According to Ziman's formula (on r2SCAN's electron-phonon coupling, with PBEsol's spin-orbit correction), Al5ZrHfSi (#25) (spin-orbit: if heavy) has a rise of the phonon-limited resistivity with temperature at 300 K in r2SCAN, with any correction for spin-orbit coupling of 0.399 % per K. At the r²SCAN level, IrBO3 (#176) shows a lattice thermal conductivity along a at 300 K by the Boltzmann equation in r2SCAN of 18.23 W/(m K), a lattice thermal conductivity along b at 300 K by the Boltzmann equation in r2SCAN of 18.23 W/(m K), a lattice thermal conductivity along c at 300 K by the Boltzmann equation in r2SCAN of 71.46 W/(m K), a free path beyond which half of the heat is carried at 300 K by the Boltzmann equation in r2SCAN of 75.1 nm, a mean lattice thermal conductivity with one isotope of each element at 300 K by the Boltzmann equation in r2SCAN of 36.72 W/(m K) and a share of the heat-carrying phonons' scattering that is by four-phonon collisions at 300 K by the Boltzmann equation in r2SCAN of 7.4 %. At the r²SCAN level, TaO5As (#5) shows a static permittivity of 19. According to r2SCAN+rVV10, Sc3PS3 (#221) has a bulk modulus of 96 GPa. At the HSE level, Be2La2SiO7 (#15) shows a net moment of 0.0 μB per atom. At the r²SCAN level, MgThAsN (#166) shows a density of 6.89 g/cm³, an energy above competing phases of 97 meV/atom and a cohesive energy of 5.22 eV/atom. According to r²SCAN, the (0001) surface of Mg3W2Mo3N10 (P63/mmc) has a surface energy of 2.6 J/m². According to HSE, SnAlGaNaAs3 (#160) has a calculated least direct gap of 1.59 eV. According to r2SCAN+U, Mo2O3 (#60) has a density of 6.86 g/cm³ and an energy above competing phases of 20 meV/atom. At the r2SCAN+rVV10 level, Hf7PtBa4Ra4O24 (#164) shows a shear modulus of 78 GPa and a Young's modulus of 200 GPa. At the r²SCAN level, HfO (#189) shows a density of 12.98 g/cm³, a cohesive energy of 7.39 eV/atom and a states at Fermi level of 0.009 per eV per atom. According to GGA-PBEsol, Nb2ON2F (#65) has a net moment of 0.0 μB per atom. At the r2SCAN+rVV10 level, the (10-1) surface of CaSb2S4 (C2/m) shows a surface energy of 0.2 J/m². At the r²SCAN level, the (10-11) surface plane of Ga2V5C3 (#166) shows a surface energy of 2.3 J/m². At the r2SCAN+rVV10 level, TlLa3 (#221) shows an energy of formation of -0.3 eV per atom. According to r2SCAN+rVV10, the (101) surface plane of MgAg2Te2 (#137) (remark: perhaps lowered by a distortion) has a surface energy of 0.3 J/m². According to a photodiode's simulation (drift-diffusion, with HSE06's gap and AMSET on r2SCAN's bands), Al2GaTlAs4 (#31) has a photodiode bandwidth of 41.01 GHz, a bandwidth-efficiency product of 39.26 GHz, a saturation current density of 6373.8 A/cm² and a quantum efficiency at 630 nm of 96 %. At the Boltzmann equation in PET-MAD, on a structure that the potential relaxed and DFT didn't level, Zn2CaN2 (#164) (temperature: 300) shows a mean lattice thermal conductivity at 300 K by the Boltzmann equation in a learned potential of 9.92 W/(m K), a lattice thermal conductivity in its best direction at 300 K by the Boltzmann equation in a learned potential of 10.59 W/(m K), a lattice thermal conductivity in its worst direction at 300 K by the Boltzmann equation in a learned potential of 8.59 W/(m K), a ratio of the best direction's lattice thermal conductivity to the worst's at 300 K by the Boltzmann equation in a learned potential of 1.23, a mean lattice thermal conductivity with one isotope of each element at 300 K by the Boltzmann equation in a learned potential of 10.26 W/(m K) and a mean width of the phonons, as a share of their frequency, at 300 K by the Boltzmann equation in a learned potential of 2.57 %. At the Boltzmann equation in PET-MAD, on a structure that the potential relaxed and DFT didn't level, ordered ZnGa1.5Al0.5O4 (#166) (temperature: 300) shows a mean lattice thermal conductivity at 300 K by the Boltzmann equation in a learned potential of 20.89 W/(m K), a mean lattice thermal conductivity with one isotope of each element at 300 K by the Boltzmann equation in a learned potential of 21.36 W/(m K), a mean width of the phonons, as a share of their frequency, at 300 K by the Boltzmann equation in a learned potential of 1.45 %, a share of the lattice thermal conductivity that is tunnelling between modes at 300 K by the Boltzmann equation in a learned potential of 3.26 %, a share of the heat-carrying phonons' scattering that is by four-phonon collisions at 300 K by the Boltzmann equation in a learned potential of 3.4 % and a free path beyond which half of the heat is carried at 300 K by the Boltzmann equation in a learned potential of 119.1 nm. At the DD-r2SCANH with spin-orbit coupling level, K2ZnSnSe4 (I-42m) shows a calculated band gap of 3.2 eV. According to r²SCAN, InMn (#123) has a density of 7.71 g/cm³, an energy above competing phases of 18 meV/atom, a cohesive energy of 2.84 eV/atom and a states at Fermi level of 0.62 per eV per atom. According to r2SCAN+rVV10, the (101) surface of SiTe2 (I-42d) has a surface energy of 0.5 J/m². At the r2SCAN+rVV10 level, B5C2 (#15) shows a bulk modulus of 269 GPa. According to HSE, SiS2 (#98) has a volume of 26 Å³ per atom. Measurements on SiS2 (I-42d) find a volume of 21.34 Å³/atom (diffraction).